NbAu2Zn3 (P4/mmm); PBEsol; DOS near EF (about ±0.2 eV): 0.405 states/eV per atom
TiHfCN(110) slab (P4/mmm), 4.4 Å thick; BLYP; DOS near EF (about ±0.2 eV): 0.340 states/eV per atom
AuCu3-type UPb3; optPBE-vdW (remark: not the ground state); DOS near EF (about ±0.2 eV): 2.131 states/eV per atom; mean Fermi velocity ⟨vF⟩: 1.790 10⁵ m/s; spin polarisation in the vicinity of the Fermi level: 64.43 %; max. atomic spin moment ms: 2.497 μ_B; vs expt.: ordered moment = 1.7 μB (polycrystal, for U, 4.2 K, powder neutron diffraction)
Co3Cu2 (R-3m), (10-11) surface, 6.4 Å film; PBEsol; DOS near EF (about ±0.2 eV): 1.013 states/eV per atom; spin polarisation in the vicinity of the Fermi level: -68.96 %; max. atomic spin moment ms: 1.820 μ_B